Computed values

Compound; Symmetry; Method; V/N [Å^3/atom]; experimental value
GeSe; R-3m, No. 166; rVV10; 25; GeSe (Pnma): volume = 22.91 Å³/atom (diffraction)